AgVOSe (Pmm2) / DFT-LDA / average DOS within approximately ±0.2 eV of the Fermi level: 0.620 states/eV per atom / Fermi-surface average of v<sub>F</sub>: 2.525 10⁵ m/s / degree of spin polarisation around E<sub>F</sub>: 32.86 % / max. atomic spin moment m<sub>s</sub>: 1.318 μ_B
In<sub>2</sub>GaSe<sub>2</sub>S<sub>2</sub> (P3m1), at 4 GPa / r2SCAN+D3(BJ) / average DOS within approximately ±0.2 eV of the Fermi level: 0.460 states/eV per atom
Nb4CN3 (R-3m), +1.5% shear strain between [0001] and [1-100] / DFT (PBE) / average DOS within approximately ±0.2 eV of the Fermi level: 0.422 states/eV per atom
hafnium cobalt silicide HfCo<sub>2</sub>Si (P4/mmm), -0.5% uniaxial strain along [110] / rev-vdW-DF2 / average DOS within approximately ±0.2 eV of the Fermi level: 0.668 states/eV per atom
Heusler TiRu2Al (Fm-3m) / PBE+SOC / average DOS within approximately ±0.2 eV of the Fermi level: 0.871 states/eV per atom / Fermi-surface average of v<sub>F</sub>: 3.332 10⁵ m/s
W<sub>3</sub>GeSi<sub>5</sub> (Fmm2) / SCAN (remark: doubtful: the average over energy may be far from the value at the Fermi level itself, and can even change the other way) / average DOS within approximately ±0.2 eV of the Fermi level: 0.069 states/eV per atom
HfN (hafnium mononitride) (P6<sub>3</sub>/mmc) / DFT (PBEsol) / average DOS within approximately ±0.2 eV of the Fermi level: 0.253 states/eV per atom / polycrystalline shear modulus in the Voigt-Reuss-Hill approximation: 175.0 GPa / Young's modulus (Voigt–Reuss–Hill average): 436.1 GPa / elastic stiffness c11: 556.5 GPa / elastic stiffness c12: 156.3 GPa / elastic stiffness c13: 142.1 GPa [measured: HfN (Fm-3m): Young's modulus = 420 GPa (ceramic, 298 K, stoichiometric, porosity unknown); HfN (cubic, Fm-3m): shear modulus = 202 GPa]
NbAs (P-6m2) / SCAN / average DOS within approximately ±0.2 eV of the Fermi level: 0.177 states/eV per atom
hafnium niobium nitride HfNbN<sub>2</sub> (P-6m2), +1.5% biaxial strain in the (0001) plane / TPSS / average DOS within approximately ±0.2 eV of the Fermi level: 0.399 states/eV per atom / Fermi-surface average of v<sub>F</sub>: 4.309 10⁵ m/s
Ru3Rh (P-6m2), -1.5% biaxial strain in the (0001) plane / DFT (PBEsol) / average DOS within approximately ±0.2 eV of the Fermi level: 0.830 states/eV per atom / Fermi-surface average of v<sub>F</sub>: 5.573 10⁵ m/s / total energy per atom referenced to zero strain: 13.35 meV per atom / average in-plane stress (tensile positive): -11.17 GPa
InAl3As4 (P2/m), at 5 GPa / DFT (PBEsol) / average DOS within approximately ±0.2 eV of the Fermi level: 0.264 states/eV per atom
iron aluminum boride Fe<sub>2</sub>AlB<sub>2</sub> (Cmmm), +1% biaxial strain in the (100) plane / DFT (PBE) / average DOS within approximately ±0.2 eV of the Fermi level: 0.372 states/eV per atom / degree of spin polarisation around E<sub>F</sub>: -5.78 % / max. atomic spin moment m<sub>s</sub>: 1.392 μ_B / total energy per atom referenced to zero strain: 2.143 meV per atom / average in-plane stress (tensile positive): 3.852 GPa [measured: unstrained Fe2AlB2 (orthorhombic Fe2AlB2 type, Cmmm): ordered moment = 1.4 μB (for Fe, neutron powder diffraction)]
intermetallic Cr<sub>3</sub>AuZn<sub>2</sub> (P-3m1) / DFT-LDA / average DOS within approximately ±0.2 eV of the Fermi level: 1.145 states/eV per atom / degree of spin polarisation around E<sub>F</sub>: 23.14 % / max. atomic spin moment m<sub>s</sub>: 2.917 μ_B
titanium gold copper silicide Ti<sub>2</sub>AuCuSi<sub>4</sub> (P-4m2), at 5 GPa / optB86b-vdW / average DOS within approximately ±0.2 eV of the Fermi level: 0.448 states/eV per atom
tantalum titanium silicide TaTi<sub>3</sub>Si<sub>4</sub> (Pmmm) / DFT (PBE) / average DOS within approximately ±0.2 eV of the Fermi level: 0.569 states/eV per atom
AgTaW2 (Cmm2) / WC / average DOS within approximately ±0.2 eV of the Fermi level: 0.587 states/eV per atom / Fermi-surface average of v<sub>F</sub>: 4.938 10⁵ m/s
TiMoAlC (P-6m2) / DFT (PBEsol) / average DOS within approximately ±0.2 eV of the Fermi level: 0.511 states/eV per atom
intermetallic Ti<sub>2</sub>Mo<sub>3</sub>Ni (P3m1) / revPBE / average DOS within approximately ±0.2 eV of the Fermi level: 1.161 states/eV per atom
Ge<sub>2</sub>MoCrTe<sub>6</sub>, two-dimensional structure, -1% biaxial strain in its plane / DFT-LDA / average DOS within approximately ±0.2 eV of the Fermi level: 0.398 states/eV per atom / degree of spin polarisation around E<sub>F</sub>: 24.31 % / max. atomic spin moment m<sub>s</sub>: 2.882 μ_B
SnSiGe2 (R3m) / DFT (PBEsol) / average DOS within approximately ±0.2 eV of the Fermi level: 0.065 states/eV per atom
MoMn5Ir2 (Amm2), -0.8% biaxial strain in the (010) plane / BLYP / average DOS within approximately ±0.2 eV of the Fermi level: 1.142 states/eV per atom
scandium tantalum boride ScTaB<sub>2</sub> (Pmn2<sub>1</sub>), -0.75% uniaxial strain along [010] / DFT-LDA / average DOS within approximately ±0.2 eV of the Fermi level: 0.524 states/eV per atom
ZrPt2Se6 (P-3m1) / DFT-LDA / average DOS within approximately ±0.2 eV of the Fermi level: 0.164 states/eV per atom
MoP (P-6m2), at 2.5 GPa / rSCAN / average DOS within approximately ±0.2 eV of the Fermi level: 0.372 states/eV per atom / Fermi-surface average of v<sub>F</sub>: 6.395 10⁵ m/s
NbTaSTe<sub>3</sub> (P3m1) / vdW-DF-cx / average DOS within approximately ±0.2 eV of the Fermi level: 1.105 states/eV per atom
intermetallic MnRu<sub>3</sub>Pt<sub>2</sub>Pd<sub>2</sub> (Pmmm), on the lattice of MnFe3Pt2Pd2 / DFT (PBEsol) / average DOS within approximately ±0.2 eV of the Fermi level: 1.143 states/eV per atom / degree of spin polarisation around E<sub>F</sub>: 15.81 % / max. atomic spin moment m<sub>s</sub>: 1.863 μ_B
hafnium titanium nitride Hf<sub>3</sub>Ti<sub>2</sub>N<sub>5</sub> (R-3m) / RPBE / average DOS within approximately ±0.2 eV of the Fermi level: 0.394 states/eV per atom
Ta<sub>2</sub>Ti<sub>2</sub>CN (Pm) / rev-vdW-DF2 / average DOS within approximately ±0.2 eV of the Fermi level: 0.499 states/eV per atom
zirconium tungsten carbide Zr<sub>4</sub>WC<sub>5</sub> (R-3m), +2% biaxial strain in the (0001) plane / LAK / average DOS within approximately ±0.2 eV of the Fermi level: 0.206 states/eV per atom
thorium palladium silicide ThPd<sub>2</sub>Si<sub>2</sub> (I4/mmm) / DFT (r2SCAN) / average DOS within approximately ±0.2 eV of the Fermi level: 0.421 states/eV per atom
yttrium lead carbide Y<sub>3</sub>PbC (Pm-3m) / DFT (PBE) / average DOS within approximately ±0.2 eV of the Fermi level: 0.472 states/eV per atom / direction-averaged ω<sub>p</sub>: 3.145 eV / orientationally averaged ρλ figure of merit: 21.86 10⁻¹⁶ Ω m²
Ge5C3 (R3m), at 2 GPa / DFT (r2SCAN) / average DOS within approximately ±0.2 eV of the Fermi level: 0.279 states/eV per atom